Calculated properties

We ran r²SCAN on Ca4GeAs in P4/mmm, No. 123 and found that its density is 2.899 g/cm3, its mean nearest-neighbour distance is 3.053 Å, its lattice parameter along the a axis is 5.002 Å, its lattice parameter c is 7.048 Å and its mean bond length between the Ge site and its 8 nearest neighbours is 3.050 Å.
We ran PBEsol+SOC on AgCu2Al in P4/mmm, No. 123 and found that its electronic DOS in a window of about ±0.2 eV centered on the Fermi energy is 0.275 states/eV per atom and its mean carrier speed at the Fermi energy is 10.59 10⁵ m/s.
We ran HSE06 on MnAl2Si in P63/mmc, No. 194 and found that its single-crystal elastic constant C33 is 270.8 GPa, its single-crystal elastic constant C44 is 90.04 GPa, its VRH Poisson's ratio is 0.250, its polycrystalline longitudinal elastic wave velocity v_l is 8.212 km s⁻¹, its transverse sound velocity v_t of the polycrystalline aggregate is 4.744 km s⁻¹ and its Debye temperature from elastic constants is 660.7 K.
We ran MEAM (force field) on A15 Ti3Pt (+2% biaxial strain in the (111) plane, other dimensions held) and found that its lowest zone-center optical phonon frequency (negative if imaginary) is 99.22 1/cm.
We ran r²SCAN on In2GaBAs4 in Pmm2 and found that its volume per atom is 22.9 Å³ per atom.
When ordered Cd0.5Hg0.5O in R-3m, No. 166 is calculated with r²SCAN, the enthalpy of formation is -0.84 eV per atom.
We ran PBEsol on SrCaYAgSe4 in P2/m, No. 10 (-1.6% biaxial strain in the (001) plane) (remark: without LO-TO splitting) and found that its highest phonon wavenumber at q = 0 (without LO–TO splitting) is 238 1/cm.
When Ca2CuO3 in Immm is calculated with HSE06, the enthalpy of formation is -2.15 eV per atom.
Experimentally, unstrained WS2 (P63/mmc) has a highest zone-centre phonon of 438.3 cm⁻¹ (powder, 300 K, infrared reflectance). We ran GFN1-xTB (tight binding) on 3R-tungsten(IV) sulfide in R3m, No. 160 (+3.6% shear strain between [11-20] and [1-100]) (remark: without LO-TO splitting) and found that its highest phonon wavenumber at q = 0 (without LO–TO splitting) is 445 1/cm.
When Rb4RuO4 in C2/m, No. 12 is calculated with PBEsol, the volume per atom is 20.9 Å³ per atom.
We ran HSE06 on AgAlGeS4 in I-4, No. 82 and found that its calculated E_g (direct) is 3.627 eV.
We ran r²SCAN on strontium monoaluminate in Fd-3m, No. 227 and found that its electron effective mass is 0.35 m_0.
When Ga2AlInAs3Sb in Cm, No. 8 is calculated with HISS, the electron effective mass is 0.09 m_0.
When Rb2MoCl4Br2 in I4/mmm, No. 139 is calculated with LDA, the magnetic moment per atom is 0.22 μB per atom.
We ran r²SCAN on WMoSi2C4 in P3m1 (-1% uniaxial strain along [0001]) and found that its electronic DOS in a window of about ±0.2 eV centered on the Fermi energy is 0.367 states/eV per atom, its strain energy is 1.507 meV/atom and its axial stress under uniaxial loading (tensile positive) is -4.283 GPa.
We ran r²SCAN on CaBi2HfO6 in R3, No. 146 (remark: doubtful) and found that its hole eff. mass (directional harmonic avg.) is 3.066 m_0.